Computed values

compound, symmetry, system, expt., method, remark, result
Al4TeSeS2, P3m1, -, -, PBE+D3(BJ), -, second-order elastic constant C13 9.58 GPa; second-order elastic constant C33 35.38 GPa; second-order elastic constant C44 9.48 GPa; ν (Hill average) 0.241
Mg2Br3I, P3m1, -, -, GW (G₀W₀@PBE), -, calculated E_gap 4.8 eV
orthorhombic Mg2SiO4 (dimagnesium silicate), Pbam, -, Mg2SiO4 (Pnma): volume = 10.37 Å³/atom (diffraction), r2SCAN meta-GGA, -, mean atomic volume 9 Å³ per atom
hexagonal Ti3P2S3, P-62m, -1.5% equibiaxial strain in (0001), -, PET-MAD-S 1.6 (machine-learned potential), -, mean atomic volume 17 Å³ per atom
Pt3Zn3SnSb, Pmm2, +0.75% biaxial strain in the (100) plane, -, DFT (PBE), -, lattice parameter along the a axis 4.826 Å; lattice parameter b 6.191 Å; length of lattice vector c 4.689 Å; mass density 12.11 g/cc; ⟨d_NN⟩ 2.687 Å; distance from antimony to the closest atom in its first coordination shell 2.709 Å
tetragonal Ba3TiO5, I4/mcm, +1% equibiaxial strain in (110), -, DFT (PBE), -, E(ε) − E(0) 1.184 meV/atom; mean in-plane stress σ_∥ (positive = tensile) 1.161 GPa
monoclinic NaCr3Ni2O8, Cm, -, -, r2SCAN meta-GGA, -, net magnetic moment μ 0.5 μB/atom
orthorhombic ordered KTa0.5Nb0.5O3, Pmm2, -, -, r2SCAN meta-GGA, -, calculated direct band gap 2.461 eV
TiNbCN, P4/mmm, on the lattice of HfNbCN, -, r2SCAN meta-GGA, -, softest optical mode frequency at q = 0 (negative if unstable) 183.9 cm⁻¹
tetragonal Rb2KScF6, -, -, -, DFT (PBEsol), -, calculated E_gap 6.7 eV
orthorhombic BaPbHfZrO6, Pmmm, uniaxially strained by +1% along [010], -, r2SCAN meta-GGA, -, lattice parameter along the a axis 4.163 Å; lattice parameter b 5.953 Å; length of lattice vector c 5.873 Å; mass density 8.103 g/cc; ⟨d_NN⟩ 2.253 Å; distance from lead to the closest atom in its first coordination shell 2.937 Å
rhombohedral YInN2, R-3m, -, -, DFT (PBE), -, incompressibility 157 GPa
TaNbN2, P-6m2, -1% uniaxial strain along [0001], -, DFT (PBE), -, lattice parameter along the a axis 2.958 Å; length of lattice vector c 5.719 Å; mass density 11.57 g/cc; ⟨d_NN⟩ 2.226 Å; distance from nitrogen to the closest atom in its first coordination shell 2.225 Å; maximum distance from N to its first-shell neighbors 2.229 Å
GaAlNP, R3m, -, -, PET-MAD-S 1.6 (machine-learned potential), -, second-order elastic constant C44 46.08 GPa
hexagonal TaMo3As4, P-6m2, uniaxially strained by +1% along [0001], -, PET-MAD-S 1.6 (machine-learned potential), -, mean atomic volume 17 Å³ per atom
hexagonal ordered In0.5Ga0.5S, P-6m2, -, -, PBE+D3(BJ), without LO-TO splitting, top zone-centre optical mode 333 cm⁻¹